w-BN (space group P63mc) by DFT (r2SCAN) → volume 5.9 Å³/atom; vs expt.: BN (F-43m): volume 5.91 Å³/atom (diffraction)
monoclinic ordered Sc2Te0.5S2.5 (space group C2, #5) by DFT (r2SCAN) → volume 22.6 Å³/atom
monoclinic CrSe2 (space group C2/m, #12) by DFT (r2SCAN) → volume 21.9 Å³/atom
tetragonal NbRh (space group P4/mmm, #123) by DFT (r2SCAN) → volume 15.6 Å³/atom; vs expt.: volume 15.38 Å³/atom (diffraction)
tetragonal ordered InSb0.5As0.5 (space group P-4m2, #115) by r²SCAN+rVV10 → volume 31.3 Å³/atom
Mo3OTe3 (space group R-3) by DFT (r2SCAN) → volume 24.3 Å³/atom
B-type Nd2O3 by r²SCAN+U → volume 15.8 Å³/atom; vs expt.: Nd2O3 (P321): volume 15.35 Å³/atom (diffraction)
hexagonal COZr2 (space group P63mc, #186) by DFT (r2SCAN) → volume 12.7 Å³/atom
Cu13O7 (space group P2/c) by r²SCAN+U+rVV10 → volume 12.6 Å³/atom
monoclinic Ca3MgO16Te4 (space group P2, #3) by DFT (r2SCAN) → volume 13.2 Å³/atom
Cs2Ba2Ca3H8S2 (space group I4/mmm) by DFT (r2SCAN) → volume 21.4 Å³/atom
monoclinic Lu8O11 (space group Cc, #9) by DFT (r2SCAN) → volume 14.7 Å³/atom
NiCu (space group R-3m) by DFT (r2SCAN) → volume 10.9 Å³/atom
cubic Al12Sb6Se10Sr (space group I-43m, #217) by r²SCAN+rVV10 → volume 28.3 Å³/atom
tetragonal CuIn2NaS4 (space group I-42m, #121) by DFT-PBEsol → volume 23.3 Å³/atom
Tl3InZr2O10 (space group Pmn21) by DFT (r2SCAN) → volume 13.7 Å³/atom
hexagonal C8Pb5Zr12 (space group P63/mmc, #194) by DFT (r2SCAN) → volume 17.4 Å³/atom
tetragonal ordered Mg0.75Zn0.25S (space group I-42m, #121) by HSEsol → volume 21.6 Å³/atom
monoclinic CrMn4O8 (space group C2/m, #12) by r²SCAN+U → volume 11.4 Å³/atom
orthorhombic Cu2GeSTe2 (space group Imm2, #44) by DFT (r2SCAN) → volume 23.8 Å³/atom
monoclinic Co15IrPt56 (space group Cm, #8) by DFT (r2SCAN) → volume 14.6 Å³/atom
rhombohedral BaKO6PoSc (space group R-3m, #166) by DFT (r2SCAN) → volume 15.3 Å³/atom
tetragonal Cl4KNd (space group P4/mmm, #123) by r²SCAN+rVV10 → volume 27.8 Å³/atom
tetragonal Bi2CaO4 (space group I4/mmm, #139) by r²SCAN+rVV10 → volume 16.6 Å³/atom
InNb2O5 (space group Pnma) by DFT (r2SCAN) → volume 16.9 Å³/atom
tetragonal Be5Pd2Rh4 (space group I4mm, #107) by DFT (r2SCAN) → volume 11.1 Å³/atom
CaGe2O5 (space group Pbcn) by DFT (r2SCAN) → volume 11.0 Å³/atom; vs expt.: CaGe2O5 (P1): volume 11.28 Å³/atom (diffraction)
orthorhombic CSi (space group Pnma, #62) by DFT (r2SCAN) → volume 10.6 Å³/atom; vs expt.: CSi (R3m): volume 10.36 Å³/atom (diffraction)
triclinic Ca15Ge17O48 (space group P1, #1) by DFT (r2SCAN) → volume 12.2 Å³/atom
trigonal AlCsN5Si2Ta (space group P3, #143) by r²SCAN+rVV10 → volume 18.3 Å³/atom
tetragonal AgBe2GaTe4 (space group I-42m, #121) by HSE06+D3 → volume 25.0 Å³/atom
orthorhombic Ni3O8P2 (space group Cmce, #64) by hybrid DFT (HSE06) → volume 9.7 Å³/atom; vs expt.: Ni3O8P2 (P21/c): volume 10.65 Å³/atom (diffraction)